DFT results

With PET-OMAD-S (machine-learned potential), we obtain for ordered Ba0.5Sr0.5Si2 (I-4m2) (biaxial ε∥ = -1.5%, (001) plane) a cell volume per atom of 22.8 Å3/atom.
Experimentally, GeTe (R3m) at ambient pressure has a highest zone-centre phonon of 123 cm⁻¹ (Raman). With DFT-r2SCAN, we obtain for α-germanium monotelluride (pressure: 6 GPa) (remark: without LO-TO splitting) a maximum zone-center phonon frequency (no LO-TO splitting) of 134 cm^-1.
Calculations on Sn2FeNiSm (I-4m2) (pressure: 2 GPa) with DFT-PBEsol yield a density of states within about 0.2 eV of the Fermi energy of 2.575 states/eV per atom, a spin polarization ratio near the Fermi energy of 61.21 % and a largest local spin magnetic moment μ_spin of 5.429 Bohr magnetons.
Calculations on ordered Ta0.25Nb0.75As0.5P0.5 (Cm) (biaxial ε∥ = +1%, (001) plane) with MACE-MPA-0 (machine-learned potential) yield a strain-induced change in total energy of 3.406 meV/atom and an average of the two in-plane principal stresses (tension taken as positive) of 3.241 GPa.
When TiO2 (P42/mnm) is measured, the volume is 10.41 Å³/atom (diffraction). Calculations on rutile TiO2 (P42/mnm) with SevenNet-l3i5 (machine-learned potential) yield a cell volume per atom of 10.7 Å3/atom.
With PBE+D3, we obtain for ZnCdMgO3 (Cm) a formation energy of -1.69 eV/atom.
With GFN1-xTB (tight binding), we obtain for ordered MoS1.5Se0.5 (P3m1) (+1.2% axial strain in the [1-100] direction) (remark: doubtful: it relaxed to a cell whose proportions differ from the given one's by over 8%) a harmonic mean of the directional hole effective masses of 1.211 mₑ, a strain-induced change in total energy of 1.083 meV/atom and a uniaxial stress (tension positive) of 1.529 GPa.
Calculations on a nanosheet of SnSSe (constrained to the WSSe lattice) with HSE03 (remark: doubtful: this k-mesh is coarse for a metal) yield a work function Φ of 5.58 eV.
In the lab, unstrained LiBiO3 (Pccn) shows an optical gap of 1.8 eV (diffuse reflectance). Calculations on lithium bismuthate (LiBiO3) (P21/c) (constrained to the LiNbO3 lattice) with DFT-r2SCAN yield a calculated band gap of 1.19 eV.
Calculations on fluorite-type Sn2Pt (Fm-3m) with CHGNet 0.3.0 (machine-learned potential) yield an incompressibility of 94 GPa.
Calculations on Y2InGaO6 (P-6m2) (at 4 GPa) with DFT-PBEsol yield a cell length a of 3.562 Å, a unit-cell edge length c of 11.70 Å, a crystallographic density Dx of 5.919 g/cm3, a ⟨dNN⟩ of 2.043 Å, a shortest bond length from In to its first coordination sphere of 2.057 Å and a longest In–neighbour distance in the first coordination sphere of 2.103 Å.
Calculations on antimony(III) sulfide (Sb2S3) (R-3m) with PBE+D3(BJ) (remark: without LO-TO splitting) yield a maximum zone-center phonon frequency (no LO-TO splitting) of 289 cm^-1.
Calculations on a nanosheet of MgSnO2 (uniaxially strained by -1.5% along a shortest lattice vector) with PBE+D3 yield a strain-induced change in total energy of 0.688 meV/atom and a 2D uniaxial stress σ (positive in tension) of -0.375 N/m.
Calculations on a nanosheet of InB2N3 with DFT (LDA) yield a conduction band minimum below the vacuum level of 2.19 eV.
Calculations on a nanosheet of ferrous selenide (FeSe) (both in-plane lattice constants changed by -1.6%) with DFT-PBE (remark: doubtful) yield a density of states within about 0.2 eV of the Fermi energy of 0.733 states/eV per atom, a strain-induced change in total energy of 4.652 meV/atom and an avg. in-plane σ2D (tension > 0) of -1.328 N/m.
With HSE06@PBE, we obtain for ordered In0.25Ga0.75Se (P3m1) (biaxial ε∥ = -1.5%, (0001) plane) a calculated band gap of 1.59 eV.
With DFT-r2SCAN, we obtain for HfTaPd2Si4 (Pm) (+1% biaxial strain in the (100) plane) a cell length a of 4.830 Å, a cell parameter along the b axis of 3.637 Å, a unit-cell edge length c of 7.315 Å, a crystallographic density Dx of 8.849 g/cm3, a ⟨dNN⟩ of 2.510 Å and a shortest bond length from Pd to its first coordination sphere of 2.478 Å.
Calculations on Na2Ba2H3F3 (P-4m2) with PBEsol+D3(BJ) (remark: doubtful) yield a harmonic mean of the directional hole effective masses of 1.971 mₑ.
Calculations on BiMoI (P-6m2) with rev-vdW-DF2 yield a cell volume per atom of 25.7 Å3/atom.
Calculations on ordered Ge0.5Si0.5O2 (Cmmm) (biaxial ε∥ = -1%, (100) plane) with WC yield a calculated smallest valence-to-conduction band gap at the same k-point of 2.888 eV.
Calculations on ordered Ge0.75Si0.25O2 (C2/m) (-0.8% axial strain in the [100] direction) with DFT-PBEsol yield a longest Si–neighbour distance in the first coordination sphere of 1.830 Å and a mean lateral strain ε_lat of 0.255 %.
With DFT-PBEsol, we obtain for SnPbSeTe (P4/mmm) a cell length a of 4.405 Å, a unit-cell edge length c of 6.197 Å, a crystallographic density Dx of 7.354 g/cm3, a ⟨dNN⟩ of 3.099 Å, a shortest bond length from Sn to its first coordination sphere of 3.099 Å and a longest Sn–neighbour distance in the first coordination sphere of 3.115 Å.
With DFT-PBE, we obtain for ZnMnO2 (Pmc21) (biaxial ε∥ = -1%, (001) plane) a magnetic moment of 1.25 μB/atom.
In the lab, Sr (Fm-3m) shows a volume of 56.32 Å³/atom (diffraction). Calculations on Sr (Im-3m) with CHGNet 0.3.0 (machine-learned potential) yield a cell volume per atom of 54.0 Å3/atom.
With DFT-r2SCAN, we obtain for Hf6CN5 (P-3m1) (-1% axial strain in the [1-100] direction) a density of states within about 0.4 eV of the Fermi energy of 0.263 states/eV per atom, a strain-induced change in total energy of 1.512 meV/atom and a uniaxial stress (tension positive) of -4.096 GPa.
With HSE06@PBE, we obtain for high-temperature tetragonal niobium oxide phosphate a calculated band gap of 5.35 eV.
Calculations on YGaO3 (P3m1) with DFT-PBE yield a harmonic mean of the directional hole effective masses of 1.462 mₑ, a Hill shear modulus of 42.19 GPa, a modulus of elasticity (Hill average) of 105.4 GPa, an elastic stiffness c11 of 233.1 GPa and an elastic stiffness c12 of 90.14 GPa.
Measurements on PtCo (P4/mmm) find a volume of 13.34 Å³/atom (diffraction). Calculations on L11 PtCo with PET-OMat-S (machine-learned potential) yield a cell volume per atom of 13.6 Å3/atom.
Calculations on ordered In0.5Ga0.5AlO3 (R3) with WC yield a calculated band gap of 2.85 eV.
Calculations on SnSi3CGe3 (Cm) (biaxial ε∥ = +1.5%, (100) plane) with DFT-PBEsol yield a strain-induced change in total energy of 5.445 meV/atom and an average of the two in-plane principal stresses (tension taken as positive) of 2.955 GPa.
Calculations on Sr3Si2P4 (C2/c) with DFT-PBEsol yield a speed of sound (shear waves, polycrystal) of 3.176 km/s and a θD^el of 361.4 K.
Calculations on Pd5PtMn2 (P4/mmm) with PET-OMat-S (machine-learned potential) yield an elastic stiffness c44 of 83.59 GPa, a Poisson's ratio (Hill) of 0.339, a polycrystalline longitudinal sound velocity of 4.332 km/s, a speed of sound (shear waves, polycrystal) of 2.138 km/s and a θD^el of 289.4 K.